{"compound": "Sc6In2N", "space_group": "Fm-3m", "system": "under biaxial strain of +3% in the (111) plane", "method": "WC", "calculated band gap Eg [eV]": 0.00}
{"compound": "NaLaZr2O6", "space_group": "R3", "system": "-1.5% uniaxial deformation along [1-100]", "method": "DFT-HSE06", "calculated band gap Eg [eV]": 5.53}
{"compound": "MgPdBN", "space_group": "P4/nmm", "method": "DFT-HSE06", "calculated band gap Eg [eV]": 0.00}
{"compound": "FeRh3", "space_group": "P63/mmc", "method": "DFT-HSE06", "remark": "not the ground state", "calculated band gap Eg [eV]": 0.00}
{"compound": "CaBi2GeO6", "space_group": "R3", "method": "QSGW", "calculated band gap Eg [eV]": 5.01}
{"compound": "DyCu3B2", "space_group": "P6/mmm", "method": "PBEsol+SOC", "calculated band gap Eg [eV]": 0.00}
{"compound": "SrTi3O7", "space_group": "P21/m", "system": "+1% uniaxial deformation along [100]", "method": "r2SCANh", "calculated band gap Eg [eV]": 3.72}
{"compound": "C20H20S2", "space_group": "P-1", "method": "HSE06+D3", "calculated band gap Eg [eV]": 3.55}
{"compound": "FePb2C6P6", "space_group": "P-3", "method": "r2SCAN0", "calculated band gap Eg [eV]": 2.22}
{"compound": "CaIrO3", "space_group": "P6322", "system": "+0.5% biaxial strain in the (0001) plane", "method": "HISS", "calculated band gap Eg [eV]": 0.00, "experiment": "unstrained CaIrO3 (post-perovskite, Cmcm): band gap = 0.34 eV (resistivity)"}
{"compound": "Ti2Pt3S3Se7", "space_group": "P3m1", "system": "under 1 GPa", "method": "OFR2", "calculated band gap Eg [eV]": 0.00}
{"compound": "La4Zn4Al3In", "space_group": "Pm", "system": "-1.5% uniaxial strain along [100]", "method": "DFT-PBEsol", "calculated band gap Eg [eV]": 0.00}
{"compound": "Ti2MoGe6", "space_group": "C222", "system": "under biaxial strain of +0.5% in the (001) plane", "method": "DFT-PBEsol", "calculated band gap Eg [eV]": 0.00}
{"compound": "Fe7Mn", "space_group": "Pmmm", "method": "DFT-r2SCAN", "calculated band gap Eg [eV]": 0.00}
{"compound": "BaCu2Se2", "space_group": "Pnma", "system": "+3% biaxial strain in the (001) plane", "method": "DFT-PBEsol", "calculated band gap Eg [eV]": 0.56, "experiment": "BaCu2Se2 (Pnma): optical gap = 1.8 eV (roughly, at room temperature, by optical transmission and diffuse reflectance, on a polycrystal)"}
{"compound": "CH3F2NOS", "space_group": "P-1", "system": "under 2 GPa", "method": "DD-r2SCANH", "calculated band gap Eg [eV]": 9.49}
{"compound": "Ti2Pt3S4Se6", "space_group": "P3m1", "method": "r2SCAN+D3(BJ)", "calculated band gap Eg [eV]": 0.00}
{"compound": "In3Ga3P2As4", "space_group": "P3m1", "method": "DFT-HSE06", "calculated band gap Eg [eV]": 0.86}
{"compound": "MnPd3Au4", "space_group": "Immm", "method": "BEEF-vdW", "calculated band gap Eg [eV]": 0.00}
{"compound": "LaAg2O4", "space_group": "I41/a", "system": "-0.75% biaxial strain in the (001) plane", "method": "DFT-r2SCAN", "calculated band gap Eg [eV]": 0.00}
{"compound": "CsK2Cu3C6", "space_group": "C2/m", "method": "DFT-HSE06", "calculated band gap Eg [eV]": 3.11}
{"compound": "MoAu8", "space_group": "I4/mmm", "system": "in the MoIr8 lattice", "method": "HISS", "calculated band gap Eg [eV]": 0.00}
{"compound": "As4Te3S3", "space_group": "Cm", "method": "HSE06+D3", "calculated band gap Eg [eV]": 1.19}
{"compound": "SmNiRuGe2", "space_group": "I-4m2", "system": "at 4.5 GPa", "method": "DFT-HSE06", "calculated band gap Eg [eV]": 0.00}
{"compound": "LiCdInTe2Se", "space_group": "P1", "system": "P1 order with 56% unlike pairs", "method": "evGW@r2SCAN", "calculated band gap Eg [eV]": 2.12}
{"compound": "ZrTiSe3Te", "space_group": "Cm", "system": "(100) plane strained biaxially by -3%, remaining dimensions unchanged", "method": "DFT-HSE06", "calculated band gap Eg [eV]": 0.00}
{"compound": "InGa3BP5", "space_group": "R3m", "method": "GW (G0W0 from r2SCAN)", "calculated band gap Eg [eV]": 0.92}
{"compound": "pyrochlore Bi2Os2O7", "method": "DFT-HSE06", "calculated band gap Eg [eV]": 0.00}
{"compound": "Ag2ZnSiS2Te2", "space_group": "C2", "method": "DFT-r2SCAN", "calculated band gap Eg [eV]": 1.12}
{"compound": "Mo6IrRh", "space_group": "Pm-3", "method": "HISS+SOC", "calculated band gap Eg [eV]": 0.00}
{"compound": "LaF3", "space_group": "P63/mmc", "method": "DFT-PBEsol", "calculated band gap Eg [eV]": 6.03, "experiment": "LaF3 (P-3c1): band gap = 11.2 eV (at an unstated temperature)"}
{"compound": "ScGaAl2N4", "space_group": "C2/m", "method": "revTPSS", "calculated band gap Eg [eV]": 1.82}